## SrGe2 (space group R-3m)
DFT-PBEsol results
average volume per atom: 25.9 Å3/atom
experimental value: SrGe2 (P-3m1): volume 25.11 Å³/atom (diffraction)

## La2AlZn (space group Cmmm, No. 65)
r2SCAN+D4+SOC results
electronic DOS in a window of about ±0.4 eV centered on the Fermi energy: 0.761 states/eV per atom